| Compound | Symmetry | System | Theory | Ionization potential [eV] | experimental value |
|---|---|---|---|---|---|
| ZnCuO₂ | - | slab cut parallel to the (110) plane, film thickness ca. 8 Å, Miller indices {110} referred to the underlying tetragonal lattice | DFT-LDA | 5.15 | - |
| (100)-oriented zirconia surface | P4₂/nmc | 5.4 Å slab | PBE0@PBE | 6.25 | - |
| (001)-oriented NaO₃Br surface | P2₁3 | 10.0 Å slab | r2SCAN meta-GGA | 7.06 | - |
| (110)-oriented tetragonal silicon disulfide surface | I-42d | 13.3 Å slab | MS2 | 6.97 | - |
| griceite (lithium fluoride) | - | (001) slab, 4.0 Å slab | DFT (PBE) | 7.41 | LiF (Fm-3m): ionisation energy = 12 eV (approximate value, top of F 2p valence band) |
| SbBr3 | C2/m | sheet, 2 layers | PBEsol+D3(BJ) | 6.64 | - |
| LiC | Immm | (010) surface, 21.7 Å film | HSE06@PBE | 7.18 | - |
| (110)-oriented sphalerite-type cadmium telluride surface | - | 7.0 Å slab | PBEsol+D3(BJ) | 5.33 | ionisation energy = 5.78 eV ((110) face) |
| (11-20)-oriented Al₂GaP₃ surface | P3m1 | 7.7 Å slab | DFT (PBE) | 5.66 | - |
| ordered W₀.₅Mo₀.₅SSe | Cm | 2D sheet, 2 monolayers | r2SCAN+D3(BJ) | 5.37 | - |
| (100)-oriented RbO surface | Immm | 12.5 Å slab | HSE06@PBE | 3.29 | - |
| (100)-oriented zirconium silicate surface | I-4m2 | 3.7 Å slab | DFT (PBE) | 7.31 | - |